First-principles data

Nb5Pb (Cmmm, #65), strained +3.6% in shear between [001] and [100] by r2SCAN+rVV10 → density of electronic states g(E) within roughly 0.2 eV on either side of the Fermi level 0.779 states/eV per atom
Cd6Se5Te (C2/m, #12), P = 2 GPa by HSE06 hybrid DFT → calculated energy gap 0.00 eV
Sb (antimony) (R-3m, #166) by DFT-LDA → volume per atom 31.1 Å³/atom; vs observed: Sb (Pm-3m): volume 31.55 Å³/atom (diffraction)
K3MoS4 (I-43m) by v2-sregTM → magnetization M 0.12 μ_B/atom